Simulation summary

Crystal & Space group & Case & Functional & Remark & Result & measured \\
\hline
AlInN2 & P2/m & - & DFT (r2SCAN) & - & volume 10.5 Å³ per atom & - \\
CuAg₄Al & Pm & - & PET-MAD-S 1.6 (machine-learned potential) & - & formation energy 0.04 eV per atom & - \\
TaW & Cmmm & (010) face, film thickness 9.3 Å & RPBE & - & work function 4.64 eV & - \\
rutile CrO2 & P42/mnm & (001) surface, 7.2 Å film & WC & - & surface energy 1.91 J/m² & - \\
Al₂NP & R3̄m & Se replacing P (Se_P), 1 out of 7 & DFT (r2SCAN) & - & density of states within about 0.4 eV of the Fermi level 0.162 states/eV per atom & - \\
HfNBr & - & neutral vacant N site (Va_N) in a sheet, 24-atom host supercell & PW91 & doubtful & work function 3.64 eV & - \\
γ-TiCu & P4/nmm & (101) face, film thickness 8.3 Å & DFT (r2SCAN) & - & surface energy 2.41 J/m² & - \\
BiSb3Se3Te3 & Cm & sheet, 2 layers & PBE+D3(BJ) & - & computed smallest direct gap 0.357 eV & - \\
InGaPSb & P3m1 & (112̄0) face, film thickness 6.3 Å & DFT-PBEsol & - & ionization potential 4.91 eV & - \\
InGaSb₂ & Pmn2₁ & (100) face, film thickness 8.9 Å & r2SCAN+D4 & doubtful: it includes the strain energy of another functional's geometry & surface energy 0.48 J/m² & - \\
Bi₂Se₃ & - & nanosheet, biaxially strained in-plane by +1% & DFT-PBEsol & - & ionization potential 6.08 eV & - \\
In₂Ga₂Se₃Te & P3m1 & As replacing Se (As_Se) (site 1 of 3), 1 out of 12 & PBE+D3(BJ) & - & substitution energy 1.44 eV & - \\
PbSnSSe & R3m & (112̄0) face, film thickness 8.5 Å & r2SCAN+rVV10 & - & ionization potential 4.73 eV & - \\
Cd₂HgS₂Se & P3m1 & (112̄0) face, film thickness 6.4 Å & HSE06@PBE & - & computed band gap 2.11 eV & - \\
Ca₂NH & P3̄m1 & (112̄0) face, film thickness 5.3 Å & PBEsol+D3 & doubtful: it includes the strain energy of another functional's geometry & surface energy 1.26 J/m² & - \\
CaMg₂Bi₂ & P3̄m1 & - & MACE-MPA-0 (machine-learned potential) & - & volume 30.7 Å³ per atom & volume = 29.76 Å³/atom (diffraction) \\
IrNiGe₂ & Pmn2₁ & (100) face, film thickness 3.6 Å & PET-OMat-S (machine-learned potential) & - & surface energy 1.05 J/m² & - \\
Y3Sc2InN6 & P3m1 & Mg substituting for Y (site 3 of 3), 1 in 9 & DFT (r2SCAN) & - & substitution energy 3.26 eV & - \\
In₃AlGaAs₅ & Cm & (010) face, film thickness 4.2 Å & PBE0@PBE & - & ionization potential 5.95 eV & - \\
Hf₂TaC₃ & Immm & - & PET-OMAD-S (machine-learned potential) & - & formation energy -0.96 eV per atom & - \\
Hf₂MoWFe₈ & P3m1 & - & DFT (r2SCAN) & - & density of states within about 0.4 eV of the Fermi level 0.922 states/eV per atom; spin polarisation near the Fermi level 25.50 %; largest spin moment on one atom 2.466 μB & - \\
GaAs & - & film, in (110) orientation,, ~10 Å thick & DFT-PBEsol & - & lattice constant a 4.023 Å; lattice constant b 5.690 Å; mean distance to the nearest neighbour 2.443 Å; height between the outermost atoms 8.444 Å & - \\
BiSbSe₃ & R3m & nanosheet, 1L nanosheet & rev-vdW-DF2 & - & computed band gap 0.68 eV & - \\
W2CoB2 & Immm & (100) surface, 7.9 Å film & PET-OMat-S (machine-learned potential) & - & surface energy 3.93 J/m² & - \\
TaSe₂ & - & Sb replacing Ta (Sb_Ta) in a sheet, x_Sb = 25% & DFT-PBEsol & doubtful & work function 5.58 eV & - \\
PtCu₂ & C2/m & (100) face, film thickness 15.8 Å & DFT-PBE & - & mean distance to the nearest neighbour 2.581 Å; distance between the film's outermost nuclei 14.39 Å; shortest distance between two atoms 2.543 Å & - \\
Ag₂Tl₂AsCl & Pmn2₁ & (100) face, film thickness 6.9 Å & DFT-PBE & - & ionization potential 4.46 eV & - \\
Sn₃Ge₄SeTe₆ & Cm & Al replacing Ge (Al_Ge) (site 1 of 4), 1 out of 12 & DFT-PBEsol & doubtful & substitution energy -0.03 eV & - \\
M'-YTaO₄ & P2/c & (010) face, film thickness 5.4 Å & HSE06@PBE & - & ionization potential 8.90 eV & - \\
In₅P₂AsSb₂ & R3m & (112̄0) face, film thickness 4.4 Å & DFT-PBEsol & - & ionization potential 5.09 eV & - \\
Bi₂Sb₂Se₃Te₃ & C2/m & - & HSEsol & - & computed band gap 0.25 eV & - \\
Mo₄S₅Te₃ & P3m1 & vanadium replacing Mo (site 4 of 4), 1 out of 16 & PBE+D3(BJ) & - & substitution energy -0.08 eV & - \\